Calculated properties

We ran evGW@r2SCAN on tetragonal Cd$_{2}$SSe (P-4m2, #115) and found that its calculated smallest valence-to-conduction band gap at the same k-point is 1.929 eV.
We ran r2SCAN meta-GGA on Sc6TaNbO2 (Fm-3m) and found that its unit cell dimension a is 8.845 Å, its D$_{calc}$ is 5.524 g/cm^3 and its average nearest-neighbour interatomic distance is 2.395 Å.
We ran r2SCAN meta-GGA on InPO4 (I-4) and found that its mean atomic volume is 17.3 Å^3/atom. In the lab, InPO4 (Cmcm) shows a volume of 11.75 Å³/atom (diffraction).
We ran SCAN+rVV10 on rhombohedral BiAsSeTe$_{2}$ (R-3m, #166) and found that its mean atomic volume is 29.3 Å^3/atom.